Calculated properties

Experimentally, LaAlGe (I41md) has a volume of 23.23 Å³/atom (diffraction). Within DFT (PBE), LaAlGe (I41md) is found to have a V/N of 24 A^3/atom.

Measurements on PbSe (Fm-3m) at ambient pressure find a volume of 28.71 Å³/atom (diffraction). rock-salt lead selenide (at 1 GPa) was studied in GFN1-xTB (tight binding), where its V/N equals 26 A^3/atom.

Within MACE-MPA-0 (machine-learned potential), ordered W0.5Mo0.5Ru3 (#187) (-1.5% biaxial strain in the (11-20) plane) is found to have a V/N of 14 A^3/atom.

Within GFN1-xTB (tight binding), ordered Ga1.5In0.5O3 (#146) is found to have a V/N of 11 A^3/atom.